According to HSE06, ZnSiAsP in I212121 has a calculated Eg of 1.86 eV. At the HSE06 level, Cs2P2S6 in Immm shows a calculated Eg of 2.82 eV. At the HSE06 level, In4O9Sc2 in P-3c1 shows a calculated Eg of 4.07 eV. According to HSE06, HgP2 in P63/mmc has a calculated Eg of 0.49 eV. According to r²SCAN+rVV10, Ho3GaTe2 in Immm (remark: 4f levels left out) has a calculated Eg of 0.00 eV. According to HSE06, magnesium thioaluminate in Pnma has a calculated Eg of 4.05 eV. Measurements on it find a band gap of 4.14 eV (single crystal, 300 K, optical energy gap). At the HSE06 level, CaGaP in Cmcm shows a calculated Eg of 0.00 eV. According to an optimally tuned hybrid with spin-orbit coupling, AuFHgTe in P21/m has a calculated Eg of 2.40 eV.